First-principles data

Within MACE-MPA-0 (machine-learned potential), Ba3HfTi2O9 (P-3m1) is found to have a lowest optical phonon at the zone centre (negative if imaginary) of -152.4 cm⁻¹.
Within PBE, CsAu3Se2 (P-3m1) (-2.25% biaxial strain in the (10-10) plane) is found to have a lowest optical phonon at the zone centre (negative if imaginary) of 25.69 cm⁻¹.
Within r2SCAN+D3(BJ), ordered InTe₀.₂₅Se₀.₂₅S₀.₅ (P3m1, #156) is found to have a mean electron effective mass of 0.14 m_e.
luzonite Ga₀.₇₅Al₀.₂₅As was studied in r²SCAN, where its calculated smallest direct gap equals 1.299 eV. As measured, Ga0.75Al0.25As (alloy, F-43m) has a band gap of 1.81 eV (film, 300 K, direct, reflectivity).
Within r²SCAN, Ca2Sb (I4/mmm) (on the lattice of La2Sb) is found to have a shear modulus (Hill average) of 24.37 GPa, a Young's modulus (Hill average) of 55.64 GPa, an elastic constant C11 of 68.52 GPa, an elastic constant C12 of 20.35 GPa, an elastic constant C13 of 9.10 GPa and an elastic constant C33 of 34.99 GPa.
Within SevenNet-0+D3(BJ) (machine-learned potential), Bi₃SbS₆ (R3m, #160) is found to have a formation energy of -0.44 eV/atom.
SnZnO₂ (Pm, #6) (+0.75% (001) biaxial strain) was studied in PBE, where its calculated smallest direct gap equals 1.394 eV.
Within PET-OMAD-S (machine-learned potential), RuCuAl4 (P4/mmm) (-0.75% biaxial strain in the (110) plane) is found to have an energy relative to the unstrained cell of 0.948 meV/atom and a mean in-plane stress, positive in tension of -1.333 GPa.
Hf2ZrS6 (P-3m1) (-2.25% biaxial strain in the (0001) plane) was studied in PET-OMAD-S+D3(BJ) (machine-learned potential), where its energy relative to the unstrained cell equals 10.64 meV/atom and its mean in-plane stress, positive in tension equals -3.853 GPa.
Al₃NPAs (P3m1, #156) (+2% (0001) biaxial strain) was studied in PBE, where its calculated band gap equals 0.00 eV.
Within MACE-MPA-0 (machine-learned potential), ordered In₀.₅Ga₀.₅P₀.₅As₀.₅ (R3m, #160) (uniaxially strained by -0.75% along [112̄0]) is found to have a volume of 25.1 Å³/atom.
Within GFN1-xTB (tight binding), h-BN (P63/mmc) (+5.4% shear strain between [1-100] and [11-20]) is found to have a mean electron effective mass of 0.72 m_e.
InGaO3 (Cm) (-1.6% uniaxial strain along [001]) was studied in r²SCAN, where its hole mass (harmonic mean over directions) equals 1.857 m_e, its energy relative to the unstrained cell equals 1.445 meV/atom and its uniaxial stress, positive in tension equals -2.313 GPa.
Zr₅SiN₈ (F4̄3m, #216) was studied in PBEsol, where its calculated band gap equals 0.63 eV.
hexagonal indium mononitride was studied in PBEsol, where its bulk modulus equals 136 GPa. As measured, it has a bulk modulus of 126 GPa (wurtzite).
Within PET-OMat-S (machine-learned potential), Fe₂CdSiO₆ (P3̄m1, #164) is found to have a lowest optical phonon at the zone centre (negative if imaginary) of -215.2 cm⁻¹.
Within r²SCAN, TaWRu2 (Pmmm) (at 20 GPa) is found to have a density of states within about 0.2 eV of the Fermi level of 0.958 states/eV per atom and a mean Fermi velocity of 4.712 10⁵ m/s.
SnPTe₃ (P2₁/c, #14) was studied in MACE-MPA-0 (machine-learned potential) (remark: without LO-TO splitting), where its highest zone-center phonon frequency equals 371 cm-1.
alpha-plumbous oxide was studied in LDA, where its volume equals 19.4 Å³/atom. Measurements on PbO (P4/nmm) find a volume of 19.83 Å³/atom (295 K, diffraction).
Within r2SCAN+rVV10, Ca2N (R-3m) is found to have a density of states within about 0.2 eV of the Fermi level of 0.270 states/eV per atom and a mean Fermi velocity of 5.119 10⁵ m/s.
GaAl3P2As2 (Pm) (+2% biaxial strain in the (001) plane, other dimensions held) was studied in PBE (remark: without LO-TO splitting), where its highest zone-center phonon frequency equals 404 cm-1.
Within PBE0@PBE, ordered Ga₀.₅Al₁.₅O₃ (R3, #146) is found to have a calculated smallest direct gap of 7.424 eV. When Ga0.5Al1.5O3 (alloy, R-3c) is measured, the band gap is 7.88 eV (film, XPS energy-loss onset).
Within PBE, Cu₃Cd₃P₄ (P4̄2m, #111) is found to have a lattice constant a of 5.858 Å, a lattice constant c of 5.768 Å, a density of 5.467 g/cm³, a mean distance to the nearest neighbour of 2.463 Å, a shortest distance from Cu to its first shell of neighbours of 2.354 Å and a longest distance from Cu to its first shell of neighbours of 2.368 Å.
ordered Hf₀.₅Zr₀.₅O₂ (P4̄m2, #115) (under biaxial strain of +2.4% in the (001) plane, other dimensions fixed) was studied in HSE06+D3(BJ), where its calculated smallest direct gap equals 5.678 eV.